- Sc3In3AlGaN8 (P2/m): DFT (LDA) (remark: doubtful: it includes the strain energy of another functional's geometry) ΔH$_{f}$ -1.0 eV per atom
- Pb$_{3}$MgO$_{4}$ (#215): hybrid DFT (HSE06) lowest zone-centre optic mode frequency (negative when imaginary) -182.5 cm⁻¹
- MgRuO4Cl (C2/m): DFT (r2SCAN) (remark: doubtful: two programs disagree under PBEsol) cell length a 8.771 Å, β angle of the conventional unit cell 116.9 deg
- Ga2AlBN4 (P3m1): hybrid DFT (HSE06) ΔH$_{f}$ -0.7 eV per atom
- W$_{5}$TiSi$_{4}$ (#123): DFT (r2SCAN) ΔH$_{f}$ 0.1 eV per atom
- K2PtAs2 (Cmcm): hybrid DFT (HSE06) calculated direct band gap 1.154 eV
- ordered Cd$_{0.5}$Hg$_{0.5}$S (#122): DFT (r2SCAN) (remark: without LO-TO splitting) highest phonon wavenumber at q = 0 (without LO–TO splitting) 282 cm⁻¹
- Sn$_{3}$PdY$_{2}$ (#8): r²SCAN+SOC volume 24 Å³/atom
- TaPt3 (Pm-3m): hybrid DFT (HSE06) lowest zone-centre optic mode frequency (negative when imaginary) 98.37 cm⁻¹
- Mg$_{3}$HgTe$_{3}$Se (#160): hybrid DFT (HSE06) (remark: doubtful: it includes the strain energy of another functional's geometry) mixing energy relative to HgMg$_{3}$Se$_{4}$ and HgMg$_{3}$Te$_{4}$ in the P$\bar{4}$3m structure 10.94 meV per atom
- Zn$_{4}$HfMg (#191): DFT (r2SCAN) cell length a 4.303 Å, lattice constant c 6.190 Å, ρ 7.769 g/cm³, average nearest-neighbor distance ⟨d$_{NN}$⟩ 2.632 Å
- Al$_{4}$AgMg (#12), (001) biaxial strain, ε$_{∥}$ = +2.4%, ε$_{⊥}$ = 0: mBEEF average DOS within approximately ±0.2 eV of the Fermi level 0.353 states/eV per atom, strain-induced change in total energy 10.15 meV per atom, average of the two in-plane principal stresses (tension taken as positive) 3.682 GPa
- Cu$_{3}$SrBaO$_{5}$ (#38): HISS+SOC calculated electronic band gap 0.0 eV
- AlGaHgSc (#47): hybrid DFT (HSE06) average DOS within approximately ±0.2 eV of the Fermi level 0.264 states/eV per atom, avg. Fermi velocity v$_{F}$ 9.526 10⁵ m/s, G$_{H}$ 50.37 GPa, E$_{Hill}$ 125.9 GPa, polycrystalline Poisson's ratio ν (Hill average) 0.250, isotropic aggregate V$_{P}$ 4.437 km/s
- ZnHgCdSe$_{3}$ (#156): Stillinger-Weber (force field) volume 26 Å³/atom
- hexagonal lithium peroxide (#194), biaxially strained by -0.8% in the (0001) plane: DD-RSH-CAM calculated direct band gap 6.970 eV; vs expt.: unstrained LiO (P63/mmc): optical gap = 3.0 eV (powder, 295 K, UV/Vis diffuse reflectance)